We ran GGA-PBEsol on NiPt (space group R-3m) (+0.75% biaxial strain in the (10-10) plane) and found that its net magnetic moment is 0.48 μB/atom. In experiments on unstrained Ni0.5Pt0.5 (alloy, Fm-3m), the saturation moment per atom is 0.22 μB (average moment per atom).

When TaVIr2O8 (space group Immm, #71) is calculated with PBEsol+U, the net magnetic moment is 0.08 μB/atom.

When La2CrMoO8 (space group C2, #5) is calculated with GGA-PBEsol, the net magnetic moment is 0.17 μB/atom.

We ran r²SCAN+rVV10 on PbSc2RuO6 (space group R3, #146) ((0001) in-plane biaxial strain of -1%) and found that its net magnetic moment is 0.20 μB/atom.

We ran optB86b-vdW on MnPb2 (space group I4/mcm) (+4.5% shear strain between [110] and [001]) and found that its net magnetic moment is 0.00 μB/atom.

When SrMnF6 (space group R-3m) is calculated with r²SCAN+rVV10, the net magnetic moment is 0.38 μB/atom.

We ran PBEsol+SOC on TiNbCo6 (space group P4/mmm, #123) and found that its net magnetic moment is 0.69 μB/atom.

When Fe2Pd4CuPt (space group Cmmm, #65) is calculated with GGA-PBEsol, the net magnetic moment is 0.95 μB/atom.

When GdSc4 (space group I4/mmm) is calculated with PBEsol+U (remark: not the ground state), the net magnetic moment is 1.49 μB/atom.

When Mn4STe3 (space group R3m, #160) is calculated with HSE (remark: not the ground state), the net magnetic moment is 2.50 μB/atom.

We ran r²SCAN on NaLi2MoF6 (space group R-3, #148) (uniaxially strained by +1.5% along [0001]) and found that its net magnetic moment is 0.30 μB/atom.

We ran r²SCAN+rVV10 on V3PtS3Se5 (space group P3m1) (on the lattice of Sn3PtS3Se5) and found that its net magnetic moment is 0.30 μB/atom.

We ran PBEsol+SOC on MoPt2S6 (space group C2/m, #12) and found that its net magnetic moment is 0.20 μB/atom.

We ran r²SCAN+rVV10 on Ba2V3O9 (space group P21, #4) ((001) in-plane biaxial strain of -1%) and found that its net magnetic moment is 0.07 μB/atom.

When Mg2MnI6 (space group C2/m, #12) (at the lattice parameters of Mg2CaI6) is calculated with HSE, the net magnetic moment is 0.56 μB/atom.

We ran B3LYP on CuMn2InTe4 (space group I-42m, #121) and found that its net magnetic moment is 0.00 μB/atom.